DFT results

Ti2TaW3 in Cmmm, #65
functional: DFT-HSE06
lowest optical phonon at the zone centre (negative if imaginary): 77.67 cm⁻¹

Rh2O3(II)-type Ga2O3, -1% uniaxial strain along [001]
functional: DD-r2SCANH
theoretical band gap: 5.47 eV
lab value: unstrained Ga2O3 (β): band gap = 4.6 eV (bulk sample, REELS)

Rb2O in R-3m, #166
functional: DFT-PBEsol
volume: 31.5 Å³ per atom
lab value: Rb2O (Fm-3m): volume = 25.52 Å³/atom (diffraction)

RhCo3Al4 in P4/mmm, #123
functional: DFT (LDA)
density of states within about 0.2 eV of the Fermi level: 0.473 states/eV per atom